Th2PON [P3m1], temperature: 300 | Boltzmann equation in PET-MAD, on a structure that the potential relaxed and DFT didn't | coherence (tunnelling) conductivity normalised to total κ_L at 300 K (BTE, MLIP force constants) 1 % | four-phonon scattering fraction for heat-carrying phonons at 300 K (BTE, MLIP) 5 % | Λ at κ_cum/κ_L = 0.5 (MLP-based phonon BTE, 300 K) 70.6 nm
GaK2As2 [Pnma], temperature: 300 | Boltzmann equation in r2SCAN+rVV10 | r2SCAN BTE lattice thermal conductivity at 300 K, averaged over x, y and z 0.60 W/(m·K) | mean phonon Γ/ω (r2SCAN+vdW, 300 K) 2.9 % | wave-like tunneling fraction of the lattice thermal conductivity at 300 K from r2SCAN with van der Waals corrections 22 %
GaInS2 [R3m] | r2SCAN with independent particles and rev-vdW-DF2's gap, where absorption reaches 1 per μm | optical absorption edge taken at α = 1 μm⁻¹ 1.29 eV
Au5Ba [P6/mmm] | r2SCAN+rVV10 | enthalpy of formation -0.5 eV/atom
SrS3 [P-421m] | HSE | calculated band-gap energy 2.6 eV
GaPdCu2 [F-43m] | GGA-PBE | calculated band-gap energy 0.0 eV
Sn3Cd3La2O12 [P1] | r²SCAN | density ρ 7.29 g/cm3 | decomposition energy (negative if stable) 77 meV/atom | cohesive energy (E_coh) 4.89 eV/atom
Hf2BBi [P-6m2] | r2SCAN+rVV10 | enthalpy of formation -0.2 eV/atom
Ni3Ta2S8 [Pbam] | an optimally tuned hybrid (PBE-based) | tuned fraction of short-range exact exchange 20.2 % | second central moment of the Wannier function used in the tuning procedure 2.39 Å²
GaRhTi [P6_3/mmc] | r2SCAN+rVV10 | mean atomic volume 14 Å³/atom
Sn2ZnMgO6 [R3] | HSE | mean atomic volume 11 Å³/atom
NbON [C2/m] | r²SCAN | high-frequency relative permittivity 7.99 | lowest zone-center optical phonon frequency 72 1/cm | highest Γ-point phonon frequency including LO–TO splitting 1025 1/cm | frequency of the softest polar mode 103 1/cm | static birefringence Δn(0) 2.02
MoNbCsO6 [Ima2] | HSE | static ε_r 36
Ba2(OH)3I [P-62m] | DD-r2SCANH with spin-orbit coupling | calculated band-gap energy 5.0 eV
TiGa2ZnN4 [Pc] | r²SCAN | net magnetic moment μ 0.0 μB/atom
FeBiO3 [Cc] | r²SCAN | mean atomic volume 13 Å³/atom; vs measured: FeBiO3 (R3c): volume 12.47 Å³/atom (295 K, diffraction)